Computed values

Ca2SnO4 (Pbam) by DFT-HSE06 => theoretical band-gap energy 4.50 eV [experimental value: band gap 5.05 eV]
La₂₃O₄₈Pd (Pm, #6) by DFT-r2SCAN => theoretical band-gap energy 0.46 eV
ordered AcAs₀.₂₅P₀.₇₅ (Pm3̄m, #221) by HSE06 with spin-orbit coupling => theoretical band-gap energy 0.35 eV
Ag₃CaNb₁₁O₃₀ (R3, #146) by DFT-r2SCAN => theoretical band-gap energy 2.49 eV
F₁₀K₉Rb₃SiTe₃ (R32, #155) by DFT-HSE06 => theoretical band-gap energy 3.35 eV
As₆In₇NaTe₂ (P4̄m2, #115) by DFT-r2SCAN => theoretical band-gap energy 0.27 eV
Cs₂LiSe₆Y₃ (P321, #150) by DFT-HSE06 => theoretical band-gap energy 2.76 eV
Sn3V4O16 (C2/m) by DFT-r2SCAN => theoretical band-gap energy 3.20 eV
Mg₂N₃P (Cmc2₁, #36) by DD-RSH-CAM => theoretical band-gap energy 6.02 eV [experimental value: band gap 5.0 eV (powder, diffuse reflectance)]
LaBi3O9 (P-31m) by DFT-HSE06 => theoretical band-gap energy 1.82 eV
GeLi₆Se₈Si₂Te₂Zn (P2₁, #4) by DFT-HSE06 => theoretical band-gap energy 2.58 eV
O₆SbWY (P2₁2₁2₁, #19) by DFT-HSE06 => theoretical band-gap energy 3.62 eV
CeHf7O16 (P1) by DFT-HSE06 => theoretical band-gap energy 3.68 eV
HfO₆Ti₂ (C2/m, #12) by DFT-HSE06 => theoretical band-gap energy 4.69 eV
B1 barium oxide by TASK => theoretical band-gap energy 3.41 eV [experimental value: band gap 3.98 eV (NaCl structure, 2 K, direct, at X)]
BS₃Sc (R3̄, #148) by DFT-HSE06 => theoretical band-gap energy 2.33 eV
CuMgTe2Se2O10 (P-1) by r2SCAN+U+rVV10 => theoretical band-gap energy 2.18 eV
Se₅Sn₂Sr₃ (P1, #1) by DFT-HSE06 => theoretical band-gap energy 1.19 eV
Ag₁₅CdGdGe₇Hg₈Se₁₆Te₁₆ (P1, #1) by DFT-HSE06 => theoretical band-gap energy 0.71 eV
BaNaO₆SnTa (P4₂/mmc, #131) by DFT-HSE06 => theoretical band-gap energy 5.48 eV
Bi₂GeS₄ (R3̄m, #166) by DFT-HSE06 => theoretical band-gap energy 1.27 eV
O₃₀UW₉ (Pmma, #51) by DFT-HSE06 => theoretical band-gap energy 1.00 eV
Ra5N3 (R-3m) by DFT-HSE06 => theoretical band-gap energy 0.00 eV
HOTm (Pnma, #62) by an optimally tuned hybrid (remark: 4f levels left out) => theoretical band-gap energy 5.05 eV
LuMg₄₅Y₁₂ (R3m, #160) by DFT-r2SCAN => theoretical band-gap energy 0.00 eV
arsenic triselenide (As₂Se₃) (P2₁/c, #14) by DFT-HSE06 => theoretical band-gap energy 2.27 eV [experimental value: As2Se3 (amorphous): optical gap 1.76 eV (298 K, Tauc gap)]
BHP (Cm, #8) by DFT-HSE06 => theoretical band-gap energy 2.88 eV
Co₃FeMo₄Si₄ (Pm, #6) by DFT-r2SCAN => theoretical band-gap energy 0.00 eV
zinc antimony nitride (Zn₂SbN₃) (C2/m, #12) by DD-r2SCANH with spin-orbit coupling => theoretical band-gap energy 2.08 eV [experimental value: Zn2SbN3 (alloy, P63mc): band gap 1.55 eV (film, 4.25 K, near-band-edge photoluminescence)]
post-perovskite ferric oxide (Cmcm, #63) by DFT-HSE06 => theoretical band-gap energy 2.35 eV [experimental value: Fe2O3 (hematite (alpha), R-3c): band gap 2.03 eV (powder, UV-vis diffuse reflectance)]
Mo₃O₁₂V₂ (P2₁2₁2, #18) by r2SCAN+U => theoretical band-gap energy 0.42 eV
Hf₂N₂Te (P3̄m1, #164) by DFT-HSE06 => theoretical band-gap energy 0.00 eV